Compound & Space group & Case & Theory & Remark & Result & observed \\
\hline
hexagonal MoP & - & +0.8% uniaxial strain along [11-20] & GGA-PBE & - & c 3.189 angstrom; crystal density 7.221 g cm⁻³; mean nearest-neighbor separation 2.460 angstrom; minimum first-shell coordination distance d_min of P 2.460 angstrom; longest P–neighbour distance in the first coordination sphere 2.464 angstrom; mean lateral strain ε_lat -0.194 % & unstrained MoP (P-6m2): density 7.34 g/cm³; unstrained MoP (WC type, P-6m2): a = 3.23, c = 3.2 Å \\
Sc3AlN4 & R-3m & -1.5% uniaxial strain along [11-20] & GGA-PBE & - & c 30.56 angstrom; crystal density 4.235 g cm⁻³; mean nearest-neighbor separation 2.178 angstrom; minimum first-shell coordination distance d_min of Al 2.105 angstrom; longest Al–neighbour distance in the first coordination sphere 2.162 angstrom; mean lateral strain ε_lat 0.334 % & - \\
LaZnSbS & P4/nmm & -3% biaxial strain in the (100) plane & r²SCAN & - & c 9.273 angstrom; crystal density 5.930 g cm⁻³; mean nearest-neighbor separation 2.749 angstrom; minimum first-shell coordination distance d_min of S 2.793 angstrom; longest S–neighbour distance in the first coordination sphere 2.813 angstrom; out-of-plane strain ε⊥ for the (100) orientation 4.020 % & - \\
Na2ClBr & R-3m & -1% biaxial strain in the (10-10) plane & GGA-PBE & - & c 20.09 angstrom; crystal density 2.703 g cm⁻³; mean nearest-neighbor separation 2.884 angstrom; minimum first-shell coordination distance d_min of Br 2.961 angstrom; longest Br–neighbour distance in the first coordination sphere 2.975 angstrom; out-of-plane strain ε⊥ for the (10-10) orientation 0.755 % & - \\
NbVO5 & Cm & -1.2% biaxial strain in the (010) plane & GGA-PBEsol & doubtful & c 3.962 angstrom; minimum first-shell coordination distance d_min of V 1.591 angstrom & - \\
Sn3GeTe4 & R3m & +1.2% biaxial strain in the (10-10) plane & GGA-PBEsol & - & c 10.96 angstrom; crystal density 6.415 g cm⁻³; mean nearest-neighbor separation 2.954 angstrom; minimum first-shell coordination distance d_min of Te 2.855 angstrom; longest Te–neighbour distance in the first coordination sphere 3.409 angstrom; out-of-plane strain ε⊥ for the (10-10) orientation -1.022 % & - \\
Hg2Zn2S3Se & P3m1 & - & GGA-PBEsol & doubtful & c 13.38 angstrom & - \\
Ga5AlN6 & P3m1 & -3.6% biaxial strain in the (10-10) plane & GGA-PBE & - & c 15.07 angstrom; crystal density 5.778 g cm⁻³; mean nearest-neighbor separation 1.917 angstrom; minimum first-shell coordination distance d_min of N 1.867 angstrom; longest N–neighbour distance in the first coordination sphere 1.946 angstrom; out-of-plane strain ε⊥ for the (10-10) orientation 2.357 % & - \\
Ba3SrTa2O9 & P6_3/mmc & -0.8% biaxial strain in the (10-10) plane & r²SCAN & - & c 15.77 angstrom; crystal density 6.738 g cm⁻³; mean nearest-neighbor separation 2.160 angstrom; minimum first-shell coordination distance d_min of Ba 2.773 angstrom; longest Ba–neighbour distance in the first coordination sphere 3.050 angstrom & unstrained Ba3SrTa2O9 (P63/mmc): a = 6.079, c = 15.32 Å (diffraction) \\
Co3PdSi4 & R3 & +1% biaxial strain in the (10-10) plane & GGA-PBEsol & - & c 7.953 angstrom; crystal density 7.145 g cm⁻³; mean nearest-neighbor separation 2.333 angstrom; minimum first-shell coordination distance d_min of Si 2.310 angstrom; longest Si–neighbour distance in the first coordination sphere 2.943 angstrom; out-of-plane strain ε⊥ for the (10-10) orientation -0.872 % & - \\
PbCl2 & Cmce & - & rev-vdW-DF2 & doubtful & c 11.67 angstrom & - \\
AgCdN & P63/mmc & - & GGA-PBEsol & doubtful & c 7.234 angstrom & - \\
orthorhombic tridymite (SiO2) & C222_1 & +1.5% uniaxial strain along [100] & GGA-PBE & doubtful & c 8.422 angstrom & SiO2 (C2221): a = 5.034, b = 8.755, c = 8.212 Å (diffraction, on the paper's own axes) \\
SnMoS2Se2 & P3m1 & -1.6% biaxial strain in the (0001) plane & PBE+D3(BJ) & doubtful: the k-mesh, or the interpolation on it, may be too coarse & c 12.48 angstrom; crystal density 5.881 g cm⁻³; mean nearest-neighbor separation 2.547 angstrom; minimum first-shell coordination distance d_min of Sn 2.551 angstrom; longest Sn–neighbour distance in the first coordination sphere 2.733 angstrom; out-of-plane strain ε⊥ for the (0001) orientation 2.215 % & - \\
Sc2InGaO6 & R3 & -1% biaxial strain in the (11-20) plane & GGA-PBEsol & - & c 13.84 angstrom; crystal density 5.503 g cm⁻³; mean nearest-neighbor separation 2.008 angstrom; minimum first-shell coordination distance d_min of O 1.949 angstrom; longest O–neighbour distance in the first coordination sphere 2.278 angstrom; out-of-plane strain ε⊥ for the (11-20) orientation 0.893 % & - \\
Ge5SiN8 & I-4 & -4.5% biaxial strain in the (100) plane & GGA-PBEsol & - & c 6.414 angstrom; crystal density 5.640 g cm⁻³; mean nearest-neighbor separation 1.793 angstrom; minimum first-shell coordination distance d_min of Ge 1.817 angstrom; longest Ge–neighbour distance in the first coordination sphere 1.856 angstrom; out-of-plane strain ε⊥ for the (100) orientation 5.431 % & - \\
WNb3 & P4/mmm & +1.6% biaxial strain in the (100) plane & GGA-PBEsol & - & c 3.289 angstrom; crystal density 11.22 g cm⁻³; mean nearest-neighbor separation 2.777 angstrom; minimum first-shell coordination distance d_min of W 2.777 angstrom; longest W–neighbour distance in the first coordination sphere 2.847 angstrom; out-of-plane strain ε⊥ for the (100) orientation -2.150 % & - \\
Ni9GaAl2 & P4/mmm & +1% uniaxial strain along [100] & LDA & - & c 10.42 angstrom; crystal density 8.495 g cm⁻³; mean nearest-neighbor separation 2.455 angstrom; minimum first-shell coordination distance d_min of Ga 2.458 angstrom; longest Ga–neighbour distance in the first coordination sphere 2.476 angstrom; mean lateral strain ε_lat -0.390 % & - \\
Ag6InSn & P4/mmm & -1% biaxial strain in the (100) plane & GGA-PBE & - & c 8.442 angstrom; crystal density 9.562 g cm⁻³; mean nearest-neighbor separation 2.972 angstrom; minimum first-shell coordination distance d_min of In 2.965 angstrom; longest In–neighbour distance in the first coordination sphere 3.010 angstrom; out-of-plane strain ε⊥ for the (100) orientation 1.576 % & - \\
wurtzite ZnS & P6_3mc & -0.75% biaxial strain in the (10-10) plane & GGA-PBEsol & - & c 6.164 angstrom; crystal density 4.239 g cm⁻³; mean nearest-neighbor separation 2.313 angstrom; minimum first-shell coordination distance d_min of S 2.313 angstrom; longest S–neighbour distance in the first coordination sphere 2.317 angstrom; out-of-plane strain ε⊥ for the (10-10) orientation 0.643 % & unstrained ZnS (2H, P63mc): a = 3.819, c = 6.246 Å; unstrained ZnS (wurtzite 2H, P63mc): density 4.09 g/cm³ (X-ray density) \\
GaP & R-3m & -1% biaxial strain in the (11-20) plane & GGA-PBEsol & - & c 18.88 angstrom; crystal density 4.203 g cm⁻³; mean nearest-neighbor separation 2.273 angstrom; minimum first-shell coordination distance d_min of P 2.194 angstrom; longest P–neighbour distance in the first coordination sphere 2.363 angstrom; out-of-plane strain ε⊥ for the (11-20) orientation 0.527 % & unstrained GaP (F-43m): density 4.13 g/cm³ (theoretical density) \\
BaMnSb2 & I4/mmm & -2.4% biaxial strain in the (100) plane & GGA-PBEsol & - & c 23.42 angstrom; crystal density 6.495 g cm⁻³; mean nearest-neighbor separation 2.965 angstrom; minimum first-shell coordination distance d_min of Mn 2.658 angstrom; longest Mn–neighbour distance in the first coordination sphere 2.681 angstrom; out-of-plane strain ε⊥ for the (100) orientation 1.708 % & unstrained BaMnSb2 (D023, I4/mmm): a = 4.53, c = 24.34 Å \\
BN & P63/mmc & - & rVV10 & doubtful & c 6.690 angstrom & a = 2.5, c = 6.65 Å (hexagonal) \\
LiCo3Fe3Ge4 & R3m & -0.5% biaxial strain in the (11-20) plane & GGA-PBE & - & c 19.02 angstrom; crystal density 7.738 g cm⁻³; mean nearest-neighbor separation 2.412 angstrom; minimum first-shell coordination distance d_min of Ge 2.388 angstrom; longest Ge–neighbour distance in the first coordination sphere 2.568 angstrom; out-of-plane strain ε⊥ for the (11-20) orientation 0.354 % & - \\
MgZnO2 & R3m & -1% biaxial strain in the (10-10) plane & GGA-PBE & - & c 15.75 angstrom; crystal density 4.158 g cm⁻³; mean nearest-neighbor separation 1.983 angstrom; minimum first-shell coordination distance d_min of Mg 1.979 angstrom; longest Mg–neighbour distance in the first coordination sphere 1.982 angstrom; out-of-plane strain ε⊥ for the (10-10) orientation 0.964 % & - \\
Ga2SbAs & P-4m2 & +3% biaxial strain in the (100) plane & LDA & - & c 17.98 angstrom; crystal density 5.370 g cm⁻³; mean nearest-neighbor separation 2.543 angstrom; minimum first-shell coordination distance d_min of As 2.487 angstrom; longest As–neighbour distance in the first coordination sphere 2.532 angstrom; out-of-plane strain ε⊥ for the (100) orientation -1.577 % & - \\
Ta3AlC2 MAX phase & - & -0.75% biaxial strain in the (10-10) plane & GGA-PBEsol & - & c 19.00 angstrom; crystal density 12.71 g cm⁻³; mean nearest-neighbor separation 2.282 angstrom; minimum first-shell coordination distance d_min of Al 2.822 angstrom; longest Al–neighbour distance in the first coordination sphere 3.080 angstrom; out-of-plane strain ε⊥ for the (10-10) orientation 0.429 % & unstrained Ta3AlC2 (MAX phase, P63/mmc): a = 3.09, c = 19.15 Å; unstrained Ta3AlC2 (P63/mmc): density 12.2 g/cm³ (theoretical density from lattice parameters) \\
Cs2LaTa2O8 & P4/mmm & +1.6% uniaxial strain along [100] & GGA-PBE & - & c 15.31 angstrom; crystal density 6.224 g cm⁻³; mean nearest-neighbor separation 2.318 angstrom; minimum first-shell coordination distance d_min of Cs 3.264 angstrom; longest Cs–neighbour distance in the first coordination sphere 3.383 angstrom; mean lateral strain ε_lat -0.273 % & - \\
AlCu & P63/mmc & - & GGA-PBE & doubtful & c 4.906 angstrom & - \\
NaBiZr2O6 & R3 & -1% biaxial strain in the (10-10) plane & r²SCAN & - & c 14.27 angstrom; crystal density 6.285 g cm⁻³; mean nearest-neighbor separation 2.110 angstrom; minimum first-shell coordination distance d_min of Zr 2.021 angstrom; longest Zr–neighbour distance in the first coordination sphere 2.207 angstrom; out-of-plane strain ε⊥ for the (10-10) orientation 0.712 % & - \\
LaBiFe2O6 & R3 & -1.5% biaxial strain in the (11-20) plane & GGA-PBE & - & c 13.58 angstrom; crystal density 7.479 g cm⁻³; mean nearest-neighbor separation 2.041 angstrom; minimum first-shell coordination distance d_min of O 1.933 angstrom; longest O–neighbour distance in the first coordination sphere 2.141 angstrom; out-of-plane strain ε⊥ for the (11-20) orientation 1.200 % & - \\
Sr2TiNbO6 & P4/mmm & +0.5% uniaxial strain along [100] & GGA-PBE & - & c 7.998 angstrom; crystal density 5.307 g cm⁻³; mean nearest-neighbor separation 2.149 angstrom; minimum first-shell coordination distance d_min of Sr 2.743 angstrom; longest Sr–neighbour distance in the first coordination sphere 2.926 angstrom; mean lateral strain ε_lat -0.108 % & - \\